DFT (r2SCAN) run on YWN3 (Pm) finished: a-axis length = 4.048 angstrom, lattice parameter b = 3.618 angstrom, c-axis lattice parameter = 5.563 angstrom
hybrid DFT (HSE06) run on intermetallic LaAgGa2 (Cmcm) finished: E_f = -0.56 eV atom⁻¹
rMS-RPBEl run on barium yttrium gold telluride BaYAuTe3 (Cmcm) finished: harmonic average of the effective mass of holes over crystal directions = 0.279 m₀
DFT (r2SCAN) run on Y3Pd (Pnma) finished: calculated bandgap = 0.00 eV [experiment: band gap 0 eV (metallic, no gap)]
r2SCAN+SOC run on TaWS3Se, Cl substituting for S (site 1 of 3) in a sheet, 1 in 18 (remark: doubtful: it includes the strain energy of another functional's geometry) finished: energy of substitution = -0.20 eV
rVV10 run on InBi2Te4 (R-3m) (remark: without LO-TO splitting) finished: top zone-centre optical mode = 127 cm^-1
hybrid DFT (HSE06) run on rock-salt CaO (Fm-3m), substitutional Ge impurity at the O site (GeO), 1 of 27 replaced finished: total magnetization of the cell = 2 μB, maximum site-projected spin moment = 0.874 μB
r2SCAN+D3(BJ) run on rubidium rhodium fluoride Rb2RhF6 (P-3m1), (11-20)-oriented surface, 5.9 Å thick film finished: maximum site-projected spin moment = 0.624 μB
hybrid DFT (HSE06) run on intermetallic Sc6ZnBi2 (P-62m) (remark: doubtful: it includes the strain energy of another functional's geometry) finished: E_f = -0.52 eV atom⁻¹
vdW-DF run on intermetallic ScAuAgGa (110) surface (F-43m), 6.9 Å thick film (remark: doubtful: the cells may differ in a second way, such as a distortion that only some of them made, so their differences needn't come from the stated change) finished: work function = 3.81 eV
SevenNet-0+D3(BJ) (machine-learned potential) run on H4 O4 P2 Zn1 (Pmma), substitutional Cl impurity at the O site (ClO) (2-fold site), 1 of 16 replaced finished: energy of substitution = 1.78 eV
r2SCAN+rVV10 run on Cd1 Pb2 S2 Se1 (010) surface (P1), 4.2 Å thick film finished: electron affinity (EA) = 3.30 eV